First-principles data

## alpha-Sn (space group Fd-3m, no. 227), +1.6% uniaxial strain along [001]
r2SCAN results
theoretical density: 5.533 g/cm^3
mean nearest-neighbor separation: 2.850 Å
min. Sn–1NN distance: 2.850 Å
maximum first-shell Sn–neighbour separation r_max: 2.850 Å
avg. transverse strain ε_T: -0.504 %
experimental value: unstrained Sn (grey, diamond, Fd-3m): density = 5.75 g/cm³ (298 K)

## ScNiSi (space group P-62m)
r2SCAN results
theoretical density: 5.044 g/cm^3
mean nearest-neighbor separation: 2.505 Å
unit-cell edge length a: 6.482 Å
c lattice constant: 3.575 Å
average distance from the Si site to its 12 nearest neighbors: 2.729 Å

## Mg7S2Se2Te3 (space group C2/m)
r2SCAN results
theoretical density: 4.154 g/cm^3
mean nearest-neighbor separation: 2.717 Å
unit-cell edge length a: 17.39 Å
lattice parameter b: 3.940 Å
c lattice constant: 9.770 Å
β angle of the conventional unit cell: 112.2 °

## Ga2B4As3Bi3 (space group P3m1, no. 156)
r2SCAN results
theoretical density: 7.077 g/cm^3
mean nearest-neighbor separation: 2.272 Å
unit-cell edge length a: 3.848 Å
c lattice constant: 18.92 Å
average distance from the Bi site to the atoms in its nearest-neighbour shell: 2.367 Å

## Rb4TlBr5 (space group I4, no. 79)
PBEsol results
theoretical density: 4.028 g/cm^3
mean nearest-neighbor separation: 3.347 Å
unit-cell edge length a: 10.72 Å
c lattice constant: 6.779 Å
mean nearest-neighbour (NN) distance of rubidium for a coordination number of 6: 3.403 Å

## NbRhAl2 (space group P4/mmm)
r2SCAN results
theoretical density: 6.962 g/cm^3
mean nearest-neighbor separation: 2.631 Å
unit-cell edge length a: 2.939 Å
c lattice constant: 6.895 Å
average distance from the Rh site to its 8 nearest neighbors: 2.557 Å

## PdIn4Sb (space group C2/m)
PBEsol results
theoretical density: 8.000 g/cm^3
mean nearest-neighbor separation: 2.844 Å
unit-cell edge length a: 6.181 Å
lattice parameter b: 11.35 Å
c lattice constant: 4.538 Å
β angle of the conventional unit cell: 116.3 °

## Ga2Se3S2 (space group Cm)
r²SCAN+D3(BJ) results
theoretical density: 4.447 g/cm^3
mean nearest-neighbor separation: 2.381 Å
unit-cell edge length a: 12.35 Å
lattice parameter b: 3.670 Å
c lattice constant: 8.957 Å
β angle of the conventional unit cell: 125.9 °

## La2PtS (space group R-3m)
r2SCAN results
theoretical density: 7.706 g/cm^3
mean nearest-neighbor separation: 2.989 Å
unit-cell edge length a: 4.153 Å
c lattice constant: 21.86 Å
average distance from the S site to its 6 nearest neighbors: 3.057 Å

## ZrPt8 (space group I4/mmm)
r2SCAN results
theoretical density: 19.38 g/cm^3
mean nearest-neighbor separation: 2.795 Å
unit-cell edge length a: 8.443 Å
c lattice constant: 3.971 Å
average distance from the Zr site to its 12 nearest neighbors: 2.799 Å
experimental value: a = 8.411, c = 3.96 Å (polycrystal, X-ray diffraction at room temperature)

## Ga3AlSbAs3 (space group Pmm2, no. 25)
r2SCAN results
theoretical density: 4.977 g/cm^3
mean nearest-neighbor separation: 2.491 Å
unit-cell edge length a: 4.095 Å
lattice parameter b: 4.096 Å
c lattice constant: 11.59 Å
average distance from the Sb site to its 4 nearest neighbors: 2.609 Å

## Na2CsNbO4 (space group I-42m)
r2SCAN results
theoretical density: 3.891 g/cm^3
mean nearest-neighbor separation: 2.127 Å
unit-cell edge length a: 6.008 Å
c lattice constant: 7.941 Å
average distance from the Cs site to its 8 nearest neighbors: 3.101 Å